First-principles data

In experiments on V4GaS8 (F-43m), the volume is 17.34 Å³/atom (diffraction). PBEsol gives V4GaS8 (No. 216) a cell volume per atom of 17 A^3/atom. MACE-MPA-0+D3(BJ) (machine-learned potential) gives BiSbTe3 (No. 12) (ordered, space group C2/m, 67% unlike pairs) a cell volume per atom of 33 A^3/atom. In experiments on ReB2 (P63/mmc) at ambient pressure, the volume is 9.08 Å³/atom (diffraction). PET-OMat-S (machine-learned potential) predicts that hexagonal ReB2 (P63/mmc) (at 8 GPa) has a cell volume per atom of 9 A^3/atom. Experimentally, Ag (Fm-3m) has a volume of 17.05 Å³/atom (293 K, diffraction). r²SCAN predicts that silver (Ag) has a cell volume per atom of 17 A^3/atom. PET-MAD-S 1.6 (machine-learned potential) gives ordered YCl1.5Br1.5 (No. 6) a cell volume per atom of 29 A^3/atom. Tersoff (force field) gives ordered Si0.5Ge0.5 (No. 44) ((001) in-plane biaxial strain of -0.5%) a cell volume per atom of 23 A^3/atom. SevenNet-0 (machine-learned potential) predicts that Zn5HgSe6 (No. 156) has a cell volume per atom of 25 A^3/atom. PET-MAD-S 1.6 (machine-learned potential) predicts that ZrOSe (No. 115) has a cell volume per atom of 22 A^3/atom. PBE+D3(BJ) predicts that ordered HfS0.4Se1.6 (No. 164) has a cell volume per atom of 24 A^3/atom. PET-OMAD-S (machine-learned potential) gives Si5C2Ge3 (I-4m2) a cell volume per atom of 16 A^3/atom. PBE+D3(BJ) predicts that TaWMo2S8 (No. 156) has a cell volume per atom of 18 A^3/atom. PBE+D3(BJ) gives TaNbMo2O11 (No. 160) a cell volume per atom of 16 A^3/atom. CHGNet 0.3.0+D3(BJ) (machine-learned potential) gives ordered Zr0.5Ti0.5Cl4 (No. 3) ((001) in-plane biaxial strain of +0.5%) a cell volume per atom of 25 A^3/atom. PET-MAD-S 1.6+D3(BJ) (machine-learned potential) gives GaTaAs2Br2 (No. 6) a cell volume per atom of 23 A^3/atom. PW91 predicts that Fe2Co2Pd3Ni (No. 10) has a cell volume per atom of 13 A^3/atom. PBE gives AgInSn (No. 8) ((010) in-plane biaxial strain of -1%) a cell volume per atom of 24 A^3/atom. LDA predicts that ordered Sn0.5Ge0.25Si0.25 (No. 25) ((001) in-plane biaxial strain of -1.5%) has a cell volume per atom of 26 A^3/atom. PET-OMat-S (machine-learned potential) predicts that ordered Ta0.5Nb0.5N (No. 164) has a cell volume per atom of 11 A^3/atom. Experimentally, Sn (I41/amd) has a volume of 27.05 Å³/atom (diffraction). MACE-MPA-0+D3(BJ) (machine-learned potential) gives Sn (I4/mmm) a cell volume per atom of 36 A^3/atom. PET-MAD-S 1.6 (machine-learned potential) predicts that In2GaP3 (P3m1) has a cell volume per atom of 24 A^3/atom. MACE-MPA-0 (machine-learned potential) gives ordered In0.25Ga0.75P (No. 8) a cell volume per atom of 22 A^3/atom. PET-MAD-S 1.6 (machine-learned potential) gives ScGa2Al5N8 (P-42m) a cell volume per atom of 11 A^3/atom. PBE+U gives AgNi2SbO4 (No. 129) a cell volume per atom of 16 A^3/atom. PET-OMat-S (machine-learned potential) predicts that ZrSnTe4 (No. 65) has a cell volume per atom of 36 A^3/atom.